Simulation summary

* LuCoIn5 (P4/mmm): r2SCAN meta-GGA V/N 21.5 Å³/atom
* LiRu2Rh2 (R3m): r2SCAN meta-GGA V/N 13.6 Å³/atom
* YSn (Pnma): r2SCAN meta-GGA V/N 30.5 Å³/atom
* Cd3In2Te6 (R3): r2SCAN meta-GGA V/N 36.3 Å³/atom
* magnesium tetraboride (Pnma): r2SCAN meta-GGA V/N 8.9 Å³/atom; vs experiment: volume = 9.04 Å³/atom (diffraction)
* NaYPd2Sb2 (P63/mmc): DFT (PBEsol) V/N 20.6 Å³/atom
* RbCl2F (P4/mmm): r²SCAN+rVV10 V/N 26.1 Å³/atom
* Li2RhGa (F-43m): r2SCAN meta-GGA V/N 13.2 Å³/atom; vs experiment: volume = 13.72 Å³/atom (diffraction)